Simulation summary

Calculations on MoCo2Pt in I4/mmm (at 10 GPa) with DFT (LDA) yield a DOS near EF (about ±0.4 eV) of 1.210 states/eV per atom and a largest atomic spin magnetic moment of 0.349 μB. With MACE-MPA-0 (machine-learned potential), we obtain for RbAuCl4 in C2/c an enthalpy of formation of -1.1 eV/atom. Experiment gives RbAuCl4 (C2/c) a formation enthalpy of -614 kJ/mol (isoperibol solution calorimetry). Calculations on D019 Fe3Ga in P63/mmc (+2% uniaxial strain along [0001], other dimensions held) with PBEsol+DMFT yield a calculated Eg of 0.0 eV. With DFT (LDA), we obtain for Mg3TeSe2 in Immm a strong optical absorption onset E_onset at 10 μm⁻¹ of 2.947 eV, a reflectance R at λ = 589 nm of 28.10 %, a n(589 nm) of 3.254, an optical extinction coefficient at a wavelength of 589 nm of 0.079, a n(193 nm) of 2.000 and an optical extinction coefficient at a wavelength of 193 nm of 2.661.